Computed values

Within PBE, W3MoO12 (Pmm2) (+1.6% uniaxial strain along [010]) is found to have a volume of 14 A^3/atom.
As2CdSi (Aem2, no. 39) was studied in PET-OMAD-S (machine-learned potential), where its volume equals 24 A^3/atom.
rutile GeO2 (+2.4% biaxial strain in the (001) plane, other dimensions held) was studied in PBEsol (remark: doubtful), where its ⟨ε∞⟩ equals 4.635 and its mean long-wavelength refractive index equals 2.153. Experiment gives unstrained GeO2 (P42/mnm) an electronic permittivity of 4.1 (in the basal plane). Experiment gives unstrained GeO2 (tetragonal, rutile, P42/mnm) a refractive index of 2.05.
Ga7P3Sb4 (R3m) (+2% uniaxial strain along [0001], other dimensions held) was studied in PBEsol, where its calculated energy band gap equals 0.0 eV.
Pb2Sn2TeSSe2 (P4/mmm) was studied in LDA, where its volume equals 27 A^3/atom.
WReSe3Te (Imm2) was studied in PBE, where its magnetic moment per atom equals 0.1 μB per atom.
Within PBE, cadmium zinc gallium oxide (CdZnGa4O8) (F-43m, no. 216) (-1.2% uniaxial strain along [110]) (remark: doubtful) is found to have a hole effective mass (harmonic mean over directions) of 1.937 mₑ.
Within PBE+D3(BJ), NbS3SeTi (P3m1, no. 156) is found to have a volume of 19 A^3/atom.
strontium zirconium tin oxide (Sr2ZrSnO6) (I4/m, no. 87) (-1% biaxial strain in the (110) plane) was studied in PBEsol (remark: doubtful), where its hole effective mass (harmonic mean over directions) equals 2.262 mₑ.
Within PBE, SiNb2N3 (P-3m1) (-3.6% biaxial strain in the (0001) plane) is found to have a volume of 9 A^3/atom.
C2N2NbTa3 (P3m1, no. 156) was studied in PET-OMat-S (machine-learned potential), where its wavenumber of the lowest-lying optical phonon at the Brillouin zone centre (negative if imaginary) equals 40.91 cm^-1.
Cu2O4Si (I-42m, no. 121) was studied in r2SCAN (remark: not the ground state), where its volume equals 11 A^3/atom.
Within r2SCAN, Na3Li2FeF8 (R-3m) is found to have a magnetic moment per atom of 0.4 μB per atom.
ordered AuCl0.5Br0.5 (Amm2, no. 38) was studied in revPBE, where its calculated energy band gap equals 0.0 eV.
2H-SiC (P63mc) (-2.25% uniaxial strain along [11-20]) was studied in PBEsol, where its wavenumber of the lowest-lying optical phonon at the Brillouin zone centre (negative if imaginary) equals 250.4 cm^-1, its ⟨ε∞⟩ equals 7.138 and its mean long-wavelength refractive index equals 2.672. Measurements on unstrained SiC (2H, P63mc) find a refractive index of 2.6686 (at 500 nm). Measurements on unstrained SiC (P63mc) find an electronic permittivity of 6.51 (in the basal plane, long-wavelength limit of Cauchy fit to measured indices).
Within rSCAN, LiCo6B4 (P-6m2) (on the lattice of LiCo6P4) (remark: doubtful: a control may not isolate what it is meant to, or may not be quite as described) is found to have a DOS near EF (about ±0.4 eV) of 0.600 states/eV per atom.